Within r²SCAN+rVV10, TiTaO4 (P2/c) is found to have a volume per atom of 11 Å³ per atom. RbPt2Se3 (R-3m) was studied in PET-OMat-S+D3(BJ) (machine-learned potential), where its volume per atom equals 26 Å³ per atom. Within r²SCAN+rVV10, MoCu3RuNi3 (Pmm2) is found to have a volume per atom of 12 Å³ per atom. MoNb3 (#69) was studied in DFT-PBEsol, where its volume per atom equals 17 Å³ per atom. BaYNO (Pca21) was studied in DFT-PBEsol, where its volume per atom equals 20 Å³ per atom. Within PET-MAD-S 1.6 (machine-learned potential), RuOs2Pd4 (C2/m) is found to have a volume per atom of 14 Å³ per atom. IrSrO4 (#15) was studied in DFT-PBEsol, where its volume per atom equals 15 Å³ per atom. Within DFT-HSE06, HgCuSI (#33) is found to have a volume per atom of 27 Å³ per atom. Measurements on it find a volume of 26.18 Å³/atom (diffraction). Within DFT (LDA), CaBa8Se3Te6 (#157) is found to have a volume per atom of 37 Å³ per atom. Within GAM, Mn3VTa2 (#194) (remark: doubtful) is found to have a volume per atom of 14 Å³ per atom. Within PET-MAD-S 1.6 (machine-learned potential), Nb2Ta8Zr (#12) is found to have a volume per atom of 19 Å³ per atom. Within SevenNet-l3i5 (machine-learned potential), Ge2Sb3O10 (#12) is found to have a volume per atom of 12 Å³ per atom.